Calculated properties

Within DFT (r2SCAN), LaMg$_{2}$Sr in #225 is found to have a B$_{0}$ of 27 GPa. Within MACE-MPA-0 (machine-learned potential), AgCuY$_{2}$Se$_{4}$ in #12 (C2/m configuration, 100% heteroatomic pairs) is found to have a formation energy from the elements of -1.2 eV per atom. Ni$_{2}$Pt$_{3}$Co$_{2}$ in #107 (+2.4% uniaxial strain parallel to [110]) was studied in EAM (force field) (remark: doubtful), where its total energy per atom referenced to zero strain equals 1.665 meV per atom and its σ$_{uniaxial}$ (tensile > 0) equals 1.248 GPa. Fe2Co5Ni5 in C2/m (+1% biaxial strain in the (010) plane) was studied in DFT (PBEsol), where its V/N equals 11 Å³ per atom. IrCr$_{9}$ in #12 was studied in DFT (PBEsol) (remark: doubtful), where its density ρ equals 9.454 g/cm3, its mean distance to the closest neighbouring atom equals 2.428 angstrom, its lattice parameter a equals 12.16 angstrom, its cell length b equals 3.999 angstrom, its c-axis lattice parameter equals 4.970 angstrom and its conventional unit cell angle β equals 106.3 degrees. TiSn$_{3}$TeSe$_{7}$ in #8 was studied in DFT-LDA, where its DOS within ~0.4 eV of E$_{F}$ equals 0.435 states/eV per atom. Sr4CrFeO6 in C2/m (+0.8% uniaxial strain along [001]) was studied in DFT (r2SCAN), where its maximum atom-resolved spin moment equals 3.502 μB, its total energy per atom referenced to zero strain equals 0.226 meV per atom and its σ$_{uniaxial}$ (tensile > 0) equals 0.874 GPa. Within HISS, Pb3O4 in Pbam (at 6 GPa) is found to have a theoretical minimum direct band gap of 2.266 eV and a hole effective mass (harmonic mean over directions) of 0.346 m₀. PdBaSb in #194 was studied in r²SCAN+SOC, where its DOS within ~0.2 eV of E$_{F}$ equals 0.794 states/eV per atom. Within DFT (r2SCAN), NbKSe$_{2}$ in #194 is found to have a B$_{0}$ of 63 GPa. Within DFT (PBEsol), MgSb2O6 in C2/m (remark: doubtful) is found to have a hole effective mass (harmonic mean over directions) of 3.705 m₀. HfGdN$_{2}$ in #166 was studied in DFT (r2SCAN), where its V/N equals 13 Å³ per atom. Within hybrid DFT (HSE06), AlScLa$_{2}$O$_{6}$ in #87 is found to have a formation energy from the elements of -3.6 eV per atom. Au$_{2}$TeBr$_{6}$ in #148 was studied in MACE-MPA-0+D3(BJ) (machine-learned potential), where its VRH shear modulus G equals 3.31 GPa, its Young's modulus (Voigt–Reuss–Hill average) equals 9.25 GPa, its elastic tensor component C$_{11}$ equals 26.41 GPa, its elastic tensor component C$_{12}$ equals 24.18 GPa, its elastic tensor component C$_{13}$ equals 6.61 GPa and its elastic tensor component C$_{33}$ equals 17.99 GPa. Ga$_{4}$Zn$_{3}$Sr$_{2}$Si in #115 was studied in DFT (r2SCAN), where its V/N equals 20 Å³ per atom. Within hybrid DFT (HSE06), CuBa$_{2}$Si$_{2}$O$_{7}$ in #113 (2 GPa) is found to have a theoretical VBM–CBM gap of 3.6 eV. chalcopyrite CdSiAs2 in I-42d was studied in hybrid DFT (HSE06), where its theoretical VBM–CBM gap equals 1.4 eV. In the lab, it shows a band gap of 1.55 eV (chalcopyrite, at Γ). Within PBEsol+SOC, RuMnTa$_{2}$ in #123 is found to have a DOS within ~0.2 eV of E$_{F}$ of 0.866 states/eV per atom, a maximum atom-resolved spin moment of 0.192 μB and a magnitude of the largest atomic orbital magnetic moment of 0.001 μB. Within GAM, CrTaTi$_{4}$Ge$_{4}$ in #156 is found to have a net magnetic moment μ of 0.3 μB per atom. KClF6 in R-3m (-0.8% biaxial strain in the (11-20) plane) was studied in SCAN (remark: doubtful), where its conduction-band effective mass equals 2.00 m₀. Cu$_{3}$Pt$_{4}$ in #139 (keeping the Au$_{4}$Cu$_{3}$ lattice) was studied in DFT-LDA, where its DOS within ~0.2 eV of E$_{F}$ equals 1.233 states/eV per atom. Within optPBE-vdW, MnMgF$_{6}$ in #225 (up-up-down-down spin configuration) is found to have a maximum atom-resolved spin moment of 2.634 μB and an energy relative to the solution from a ferromagnetic initial guess of -3.182 meV per Mn atom. D022 Pd$_{3}$Ta in #139 (5 GPa) was studied in DFT (r2SCAN), where its V/N equals 15 Å³ per atom. Experiment gives Pd3Ta (I4/mmm) at ambient pressure a volume of 15.01 Å³/atom (diffraction). Within DFT (r2SCAN), AgCo$_{7}$ in #42 is found to have a theoretical VBM–CBM gap of 0.0 eV.